BaYAg2 in P4/mmm, (110) surface, 5.3 Å film; MS-PBEl; workfunction: 2.46 eV
MgB2F8 in C2/m, 2D slab, 1L; mTASK (remark: doubtful: the result may have an error that comes from the set-up or the analysis); calculated lowest direct band-gap energy E_dir: 11.54 eV
NaFeP in P4/nmm; PET-OMat-S (machine-learned potential) (remark: without LO-TO splitting); highest-frequency Γ mode without LO–TO splitting: 391 1/cm
SrTa2O6 (strontium metatantalate) in P-31m; r2SCAN+rVV10; mean atomic volume: 14.2 Å^3/atom; vs measured: SrTa2O6 (Pnma): volume 13.12 Å³/atom (diffraction)